Calculations on triclinic Sc7ZrW12O48 (space group P1) with DFT-r2SCAN yield a bulk modulus of 38 GPa.
Calculations on Rb2CdSiSe4 (space group I-42m) with DFT-HSE06 yield a calculated least direct gap of 3.37 eV.
Calculations on the orthorhombic K2MoF5(001) surface (space group Pnma) with r2SCAN+rVV10 (remark: the crystal distorts in a learned potential) yield a semilocal ionisation energy of 3.35 eV and a semilocal electron affinity of 0.31 eV.
With DFT-r2SCAN, we obtain for the cubic SrPd3O4(100) surface (space group Pm-3n) a work function of 3.35 eV.
Calculations on the hexagonal LaRu3B2(10-11) surface (space group P6/mmm) with DFT-r2SCAN yield a surface energy of 1.90 J/m2.
Calculations on a neutral Se monovacancy in Chevrel-phase NaMo6Se8 (at the Se-rich extreme) with DFT-r2SCAN yield a formation energy of 2.63 eV.
Calculations on orthorhombic Na3Ba7Pt2 (space group Cmmm) with DFT-r2SCAN yield a bulk modulus of 14 GPa.
With r2SCAN+rVV10, we obtain for orthorhombic KHo2CuSe4 (space group Cmcm) a volume of 24.9 Å³/atom. In the lab, KHo2CuSe4 (Cmcm) shows a volume of 25.16 Å³/atom (diffraction).
With DFT-r2SCAN, we obtain for Zr3Al (space group P63/mmc) a formation energy of -0.30 eV/atom.
With DFT-HSE06, we obtain for cubic Ba2SrTeO6 (space group Fm-3m) a calculated least direct gap of 5.31 eV and a calculated band gap with spin-orbit coupling of 5.31 eV.
With DFT-r2SCAN, we obtain for cubic Sr6BiO8 (space group Fm-3m) (remark: the magnetic order is undecided) a net magnetic moment of 0.04 μB/atom.
With DFT-r2SCAN, we obtain for monoclinic Hf36C30F (space group C2/m) (NM calculation) a density of 12.51 g/cm³, a cohesive energy of 7.93 eV/atom and a states at Fermi level of 0.216 per eV per atom.
Calculations on tetragonal KTl4Se2I (space group I4/mcm) with r2SCAN+rVV10 yield a volume of 31.7 Å³/atom.
With r2SCAN+rVV10, we obtain for o'-diphosphorus pentoxide a density of 2.98 g/cm³, an energy above competing phases of -256 meV/atom and a cohesive energy of 5.21 eV/atom. In experiments on it, the density is 2720 kg/m³ (layer form). In experiments on P4O10 (phase not stated), the cohesive energy is 6734.3 kJ/mol (enthalpy of atomisation at 298.15 K).
Calculations on the (31-1) surface of Zr2Nb2C3 (space group C2/m) with RPA, on RPBE's structures yield an adsorption energy of CO in the RPA of -1.87 eV.
Calculations on Mn3Ge5Br16 (space group Cm) with DFT-r2SCAN yield a volume of 31.6 Å³/atom.